crystal  symmetry  case  method  remark  result  experiment
SiSn  #194  -  WC  -  DOS near E_F (about ±0.2 eV) 0.514 states/eV per atom; avg. Fermi velocity v_F 10.48 10⁵ m/s  -
NiZnSi₆N₆  #225  -  PET-OMat-S (machine-learned potential)  -  formation energy from the elements 1.00 eV/atom  -
NiPt3Te4  Fmmm  +3% biaxial strain in the (001) plane  WC  -  DOS near E_F (about ±0.2 eV) 0.237 states/eV per atom  -
Ni₆Cu₂SnPb₁₁  #6  -  r²SCAN  -  cell volume per atom 21.5 A^3/atom  -
CoSnNi₆  #123  -  WC  -  DOS near E_F (about ±0.4 eV) 1.154 states/eV per atom; spin polarization near E_F -51.02 %; maximum site-projected spin moment 1.794 μ_B  -
Bi₂RuTiO₆  #12  8 GPa  r²SCAN  -  cell volume per atom 12.0 A^3/atom  -
Pt₄ZrSTe₉  #8  -  r2SCAN+rVV10  -  cell volume per atom 25.8 A^3/atom  -
Ge₃Si₂C  #156  uniaxially strained by +3% along [0001]  HSE06  -  calculated bandgap 0.00 eV  -
C₈H₆BrN₃O₂  #2  +2.4% equibiaxial strain in (001)  DD-r2SCANH  -  calculated E_g (direct) 5.572 eV  -
TiTaGaC  #164  -  GGA-PBEsol  -  cell volume per atom 13.7 A^3/atom  -
BaMnOsO₆  #149  -  r²SCAN  -  magnetization M 0.42 Bohr magnetons per atom  -
CsPbGeO₃F  #187  -  HSE06  -  lattice parameter a 5.990 Å; cell length c 4.855 Å; theoretical density 5.280 g/cc; mean nearest-neighbour distance 2.083 Å  -
Ti4Cu3  I4/mmm  on the lattice of Ti4Ag3  r²SCAN  -  mean nearest-neighbour distance 2.844 Å; ⟨d⟩ from the Cu site to its 12 NNs 2.865 Å  -
NbWCo₁₀  #149  4.5 GPa  r²SCAN  -  lattice parameter a 4.374 Å; cell length c 8.229 Å; theoretical density 10.55 g/cc; mean nearest-neighbour distance 2.481 Å; smallest first-neighbour distance of cobalt 2.449 Å; first-shell Co bond distance (max.) 2.591 Å  -
Cu₂InGaO₄  #166  -  r2SCAN+D3(BJ)-ATM  -  average electron effective mass 0.53 m_e  -
Pd₄Ag₂ZnGa  #123  -  rMS-RPBEl  -  cell volume per atom 15.0 A^3/atom  -
Y₃InAlN₅  #160  lattice fixed to that of Sc₃InAlN₅  GGA-PBEsol  -  average electron effective mass 0.37 m_e  -
SiSe₂ (silicon diselenide)  #20  -  TPSS  -  cell volume per atom 29.6 A^3/atom  SiSe2 (Ibam): volume = 28.25 Å³/atom (diffraction)
ZnSc₂SnO₆  #146  -  HSE06  -  calculated E_g (direct) 4.790 eV; harmonic mean of the directional hole effective masses 1.938 m_e  -
FeRuCo₁₆  #12  -  HSE06  -  DOS near E_F (about ±0.4 eV) 0.349 states/eV per atom; spin polarization near E_F -35.01 %; maximum site-projected spin moment 3.321 μ_B  -
NaNbWO₆  #113  -0.5% equibiaxial strain in (001)  HSE06  -  calculated E_g (direct) 3.921 eV; strain energy per atom 0.660 meV per atom; average in-plane stress (tensile positive) -1.457 GPa  -
ZrCo₆Pb₄Si₂  #187  -  LDA  doubtful: it includes the strain energy of another functional's geometry  formation energy from the elements 0.04 eV/atom  -
MgAg₂SiSe₄  #121  -  PET-OMat-S (machine-learned potential)  -  stiffness matrix element C44 19.12 GPa; Poisson's ratio (Voigt–Reuss–Hill average) 0.360; longitudinal wave speed c_L in a polycrystal 3.790 km s⁻¹; polycrystalline transverse sound velocity 1.774 km s⁻¹; θ_D from elastic constants 201.2 K  -
Li₃CrO₈  #121  -  vdW-DF2  -  formation energy from the elements -1.42 eV/atom  -